Simulation summary

beryllium zinc phosphide (BeZn$_2$P$_2$) (space group P4$_2$/nmc) by r2SCAN → volume 16.2 Å³ per atom
Ta$_3$W intermetallic (space group Immm) by r2SCAN → volume 17.4 Å³ per atom
titanium tungsten oxide (Ti$_3$WO) (space group Pm$\bar{3}$m) by r2SCAN → volume 13.9 Å³ per atom
LiTh$_2$B$_3$N$_6$ (space group C2/c) by PBEsol → volume 11.7 Å³ per atom
Ta$_4$CN$_3$ (space group P$\bar{6}$m2) by r2SCAN → volume 10.9 Å³ per atom
ThNi$_2$RuBe$_2$ intermetallic (space group Cmmm) by r2SCAN → volume 13.3 Å³ per atom
ZnHf₅B₈ (space group R3̄m, #166) by r2SCAN → volume 11.2 Å³ per atom
Be₂RuNi₂Tm (space group Cmmm, #65) by LDA → volume 12.0 Å³ per atom
hafnium nickel silicide (HfNi$_2$Si$_2$) (space group I4/mmm) by PBEsol → volume 13.2 Å³ per atom
Ta$_2$VCr$_3$ intermetallic (space group P6$_3$/mmc) by r2SCAN → volume 14.0 Å³ per atom
Hf2GaN (space group P63/mmc) by r2SCAN → volume 15.4 Å³ per atom
PbHg4CdZn3Sn3O16 (space group P2) by r2SCAN → volume 13.6 Å³ per atom
ScZr8Bi (space group Cmmm) by r2SCAN+rVV10 → volume 23.2 Å³ per atom
Sc$_2$B$_2$O (space group Amm2) by r2SCAN → volume 12.3 Å³ per atom
Ca2Bi2O7 (space group Imma) by r2SCAN → volume 14.1 Å³ per atom
MgHf$_6$B$_8$C$_3$ (space group P$\bar{3}$m1) by r2SCAN+rVV10 → volume 10.7 Å³ per atom
SiO$_2$ (space group I$\bar{4}$3m) by r2SCAN → volume 18.7 Å³ per atom; vs experiment: SiO2 (P3121): volume 12.58 Å³/atom (diffraction)
YNiAl intermetallic (space group P$\bar{6}$2m) by r2SCAN → volume 18.1 Å³ per atom
trirutile-type Al$_2$TeO$_6$ by r2SCAN → volume 9.6 Å³ per atom
Sc$_2$TiV$_5$Mo$_4$B$_8$C$_4$ (space group Cmmm) by r2SCAN → volume 10.2 Å³ per atom
B$_4$C (space group P$\bar{1}$) by r2SCAN+rVV10 → volume 7.2 Å³ per atom
CdZn$_4$Si$_2$O$_8$(O$_2$) (space group C222$_1$) by r2SCAN → volume 12.9 Å³ per atom
HfTi3N4 (space group Cmmm) by r2SCAN → volume 10.1 Å³ per atom
YHf7TaAl3 (space group P4mm) by r2SCAN → volume 20.5 Å³ per atom